Pb2HgSeTe2 (I4/mmm); DFT (LDA); V/N: 29.1 Å^3/atom
Pt5Cu (Cmmm); DFT-r2SCAN; V/N: 14.8 Å^3/atom
C4H3BrN2 (P2_1/c); r2SCAN+D3(BJ); V/N: 12.1 Å^3/atom; vs lab value: volume 12.61 Å³/atom (193 K, diffraction)
Co8Fe4Si3Ge (Pm-3m); SevenNet-0 (machine-learned potential); V/N: 11.3 Å^3/atom
YZr2Au3 (P4/mmm); PET-OMAD-S (machine-learned potential); V/N: 20.3 Å^3/atom
Li4FeAs2 (Immm); DFT-r2SCAN; V/N: 24.6 Å^3/atom
RuZrNbN2 (R3m); SG4; V/N: 12.1 Å^3/atom
V3Al (P6_3/mmc); r2SCAN+rVV10; V/N: 13.8 Å^3/atom
C16H8N2 (P-1); PET-OMat-S+D3(BJ) (machine-learned potential); V/N: 10.0 Å^3/atom; vs lab value: volume 10.38 Å³/atom (103 K, diffraction)
TaW2S6 (Cm); r2SCAN+D3(BJ); V/N: 18.3 Å^3/atom
Ti2Ta5 (I4/mmm), -1.2% biaxial strain parallel to (100); DFT-PBEsol; V/N: 17.2 Å^3/atom
Sc3CuPt (P2/m); PET-OMat-S (machine-learned potential); V/N: 20.3 Å^3/atom